Experiment gives GeI2 (P-3m1) a band gap of 2.59 eV (optical measurement).
Q: What does HSE06 give for CdI2-type GeI₂?
A: The calculated energy gap is 2.60 eV.

Q: What does rev-vdW-DF2 give for LuNbSe₄ (lutetium niobium selenide) (C2/c)?
A: The V/N is 24.1 Å^3/atom.

Q: What does HSE06 give for Al₂InP₃ (aluminum indium phosphide) (P6₃22)?
A: The V/N is 17.7 Å^3/atom.

Q: What does HSE06 give for TiTaGaC (titanium tantalum gallium carbide) (P3̄m1) ((0001)-plane biaxial strain: +1.5%) (remark: without LO-TO splitting)?
A: The maximum zone-center phonon frequency (no LO-TO splitting) is 688 1/cm.

Task: estimate the LAK result for the Au-Al compound Au₅Al (P4/mmm) (constrained to the Pt₅Al lattice).
Answer: calculated energy gap 0.00 eV

Q: What does PBEsol give for Li₂AgAsS₄ (I4̄2m) ((100)-plane biaxial strain: +4.5%)?
A: The lowest ω_opt(Γ) (< 0 if imaginary) is 54.11 1/cm, the mean electronic dielectric constant ε_∞ is 6.445 and the long-wavelength index of refraction (isotropic average) is 2.539.

Task: estimate the SCAN result for the Hf-Ru-Rh-Ga compound HfRuRhGa (F4̄3m).
Answer: V/N 14.8 Å^3/atom

Q: What does LDA give for Bi₃AsSe₃Te₃ (R3m)?
A: The enthalpy of formation is -0.21 eV atom⁻¹.

Task: estimate the TM result for the Ru-Al compound RuAl₃ (Pm3̄n).
Answer: mean density of states in a window of roughly ±0.2 eV centred on E_F 0.368 states/eV per atom

Q: What does PBEsol give for BaSrH₃I (C2/m)?
A: The hole effective mass (harmonic mean over directions) is 0.314 mₑ, the Hill-averaged shear modulus G_H is 19.69 GPa, the Hill-averaged Young's modulus is 49.38 GPa, the Poisson's ratio (Voigt–Reuss–Hill average) is 0.254 and the polycrystalline P-wave velocity is 3.543 km s⁻¹.

Task: estimate the PBEsol+D3 result for NaNO₂ (Imm2).
Answer: lowest ω_opt(Γ) (< 0 if imaginary) 134.7 1/cm

Task: estimate the WC result for D022 NbAl₃ (under uniaxial strain of -1.5% in the [100] direction).
Answer: mean density of states in a window of roughly ±0.2 eV centred on E_F 0.161 states/eV per atom, ⟨v_F⟩ 2.903 10⁵ m/s, strain energy 2.418 meV/atom and stress along the uniaxial loading direction (positive for tension) -3.315 GPa

Task: estimate the PET-OMat-S (machine-learned potential) result for the Nb-Cu compound NbCu (P4/mmm).
Answer: elastic constant C44 80.35 GPa, Poisson's ratio (Voigt–Reuss–Hill average) 0.365, polycrystalline P-wave velocity 4.740 km s⁻¹, transverse sound velocity v_t of the polycrystalline aggregate 2.184 km s⁻¹ and Debye temperature from elastic constants 295.9 K

Q: What does PBEsol+U+D4 give for ErAlO3 (R-3c)?
A: The calculated energy gap is 3.01 eV.

Task: estimate the PBEsol result for Sr2AuSb (P4/mmm).
Answer: lowest ω_opt(Γ) (< 0 if imaginary) 31.71 1/cm, phonon-limited in-plane resistivity ρ_ab at 300 K 108.2 μΩ-cm, ρ_ph(300 K) along c 21.97 μΩ-cm, e-ph coupling constant 0.452 and mean free path of electrons at 300 K 6.460 nm

Experimentally, OsOCl2 (Immm) has a = 3.575 Å (on the paper's own axes).
Q: What does r2SCAN+D3(BJ) give for OsOCl₂ (Immm)?
A: The a-axis lattice constant is 3.591 Å, the unit-cell edge length b is 3.686 Å, the c lattice constant is 11.13 Å, the density is 6.250 g/cc and the average nearest-neighbour interatomic distance is 2.117 Å.